Simulation summary

Q: What does r2SCAN meta-GGA give for Li2CoOS in #44?
A: The cell volume per atom is 11.6 Å³/atom.

Task: estimate the r2SCAN meta-GGA result for Fe4Co2NiIr in #123.
Answer: cell volume per atom 12.0 Å³/atom

Task: estimate the r2SCAN+U result for Cs2Os2Mo6O27 in P-3.
Answer: cell volume per atom 20.0 Å³/atom

Task: estimate the r2SCAN meta-GGA result for Gd2Pt2Pb in P4/mbm.
Answer: cell volume per atom 22.9 Å³/atom

Experiment gives RbSnF3 (P21/c) a volume of 20.64 Å³/atom (296 K, diffraction).
Q: What does r2SCAN meta-GGA give for RbSnF3 in P31c?
A: The cell volume per atom is 24.6 Å³/atom.

In the lab, PbF2 (Fm-3m) shows a volume of 17.38 Å³/atom (diffraction).
Q: What does HSE06 hybrid DFT give for fluorite-type lead(II) fluoride?
A: The cell volume per atom is 17.6 Å³/atom.

Task: estimate the DFT (PBE) result for Mn2Al in #191.
Answer: cell volume per atom 13.0 Å³/atom

Q: What does r2SCAN+rVV10 give for Hg3OCl2 in #74?
A: The cell volume per atom is 23.8 Å³/atom.

Task: estimate the r2SCAN+U result for nickel metaborate in #5.
Answer: cell volume per atom 8.2 Å³/atom

Task: estimate the r2SCAN meta-GGA result for NaNi2O4 in #141.
Answer: cell volume per atom 10.3 Å³/atom

Task: estimate the HSE06+D3 result for Sr2Cd3I10 in #12.
Answer: cell volume per atom 37.8 Å³/atom

Task: estimate the rev-vdW-DF2 result for BaTe2 in I4/mcm.
Answer: cell volume per atom 38.3 Å³/atom

Task: estimate the DFT (PBE) result for Gd3FeO6 in #36.
Answer: cell volume per atom 14.1 Å³/atom

Experimentally, Sr2ZnN2 (I4/mmm) has a volume of 19.24 Å³/atom (diffraction).
Task: estimate the DFT (PBE) result for Sr2ZnN2 in I4/mmm.
Answer: cell volume per atom 19.3 Å³/atom

Task: estimate the r2SCAN meta-GGA result for schreibersite (Fe2NiP).
Answer: cell volume per atom 11.3 Å³/atom

Task: estimate the r2SCAN meta-GGA result for Co2BeGe2 in #116.
Answer: cell volume per atom 12.0 Å³/atom